{"formula": "MgCd2S3", "sg": "I-4m2", "xc": "revPBE0", "computed direct band gap [eV]": 3.550}
{"formula": "GeSi2", "sg": "I-4m2", "xc": "HSE06", "computed direct band gap [eV]": 1.179}
{"formula": "double perovskite Sr2AlTaO6", "sg": "Fm-3m", "case": "+2% biaxial strain in the (110) plane", "xc": "HSE06", "computed direct band gap [eV]": 5.022}
{"formula": "ZrS2", "sg": "P63mc", "case": "+3% uniaxial strain along [11-20]", "xc": "LDA", "computed direct band gap [eV]": 1.101}
{"formula": "tetragonal AgGaS2", "case": "(110) plane strained biaxially by +3%, remaining dimensions unchanged", "xc": "HSE06", "computed direct band gap [eV]": 2.070, "energy difference ΔE with respect to the unstrained lattice [meV per atom]": 16.63, "mean in-plane stress (negative in compression) [GPa]": 3.805, "experiment": "unstrained AgGaS2 (I-42d): band gap = 2.65 eV"}
{"formula": "SnSi7", "sg": "I-42m", "xc": "HSE06", "computed direct band gap [eV]": 1.195}
{"formula": "AlP", "sg": "P4_2/mnm", "case": "(100) plane strained biaxially by +1.5%, remaining dimensions unchanged", "xc": "HSE06", "computed direct band gap [eV]": 2.492, "experiment": "unstrained AlP (F-43m): smallest direct gap = 3.6 eV (298 K)"}
{"formula": "Sn3MgO4", "sg": "Amm2", "case": "+3% shear strain between [010] and [100]", "xc": "DD-RSH-CAM", "computed direct band gap [eV]": 3.362}
{"formula": "Li2GeSeTe", "sg": "P2_1/m", "xc": "LAK", "computed direct band gap [eV]": 1.600}
{"formula": "CdZnGeO4", "sg": "Pmc2_1", "xc": "HSE06", "remark": "doubtful: it relaxed to a cell whose proportions differ from the given one's by over 8%", "computed direct band gap [eV]": 2.083, "m_h* (harmonic average over directions) [m_e]": 1.925}
{"formula": "In2GaAl2As5", "sg": "I-4m2", "xc": "evGW@r2SCAN", "computed direct band gap [eV]": 1.559}
{"formula": "BaHfN2", "sg": "P4/nmm", "xc": "RS-DDH", "computed direct band gap [eV]": 2.437, "experiment": "smallest direct gap = 2.18 eV (298 K, diffuse reflectance)"}
{"formula": "In2AlGaP3As", "sg": "Cm", "case": "-1% isotropic strain within the (010) plane", "xc": "DD-r2SCANH", "computed direct band gap [eV]": 2.010}
{"formula": "Ga4N3P", "sg": "Cm", "case": "cell parameters taken from Al4N3P", "xc": "M06", "computed direct band gap [eV]": 1.360}
{"formula": "hexagonal GaN", "case": "under uniaxial strain of +1.2% in the [1-100] direction", "xc": "HSE06", "computed direct band gap [eV]": 3.119, "experiment": "unstrained GaN (P63mc): band gap = 3.42 eV (direct)"}
{"formula": "CuNbO3", "sg": "C2/m", "case": "+2% biaxial strain in the (001) plane", "xc": "HSE06", "computed direct band gap [eV]": 2.334, "energy difference ΔE with respect to the unstrained lattice [meV per atom]": 4.175, "mean in-plane stress (negative in compression) [GPa]": 2.354, "experiment": "unstrained CuNbO3 (C2/m): smallest direct gap = 2.09 eV (powder, diffuse reflectance)"}